LiSCN (Pnma), (111) surface, ending in half a plane of N over C by DFT-r2SCAN → theoretical band gap at the surface 3.95 eV
palladium(IV) oxide (PdO₂) (Pnnm, no. 58), (100) surface, outermost layer O, subsurface Pd by DFT-r2SCAN → outward displacement of the outermost O atoms relative to the slab centre 0.24 angstrom
NaCaSiO3(OH) (P21), Al on Si's site by r2SCAN with HSE06 band edges (remark: further charges may be stable) → ZPL of the conduction-band-to-defect transition (initial charge state 0) 4.35 eV, relaxation energy for electron capture in charge state 0 1.46 eV, mean phonon energy of the q → q − 1 electron-capture transition with q = 0 75 meV, lower limit of the Huang-Rhys parameter for electron capture at q = 0 19.4, classical ΔEb for nonradiative electron capture at charge 0 1.43 eV, peak photon energy emitted if electron capture by the 0 charge state is radiative 2.89 eV
ScAl₃C₃ (P6₃/mmc, no. 194), Zr_Sc defect by r2SCAN with HSE06 band edges → number of unpaired electrons (q = +1) 0.00, number of unpaired electrons (q = 0) 1
wurtzite AlN (P63mc), Li on Al's site next to Y on Al's site by DFT-r2SCAN (remark: the host may rearrange around Li_Al–Y_Al(+1)) → transition level (+/−) above Ev 0.41 eV
Ba₄In₂Te₂Se₅ (P4/mbm, no. 127), Sn_In defect by r2SCAN+rVV10 with HSE06 band edges → donor level (+/0) above Ev 1.43 eV, donor level (+/0) below Ec 1.24 eV, acceptor level (0/−) above Ev 1.68 eV, acceptor level (0/−) below Ec 0.99 eV
monoclinic molybdenum(IV) oxide (P2₁/c, no. 14) by DFT-r2SCAN → volume per atom 10.9 Å3/atom; vs measured: volume 10.96 Å³/atom (diffraction)
Gd2W4O15 (P21/c), (001) surface, ending in O over Gd and O, from the bulk band edges by DFT-r2SCAN → CBM depth below vacuum 1.89 eV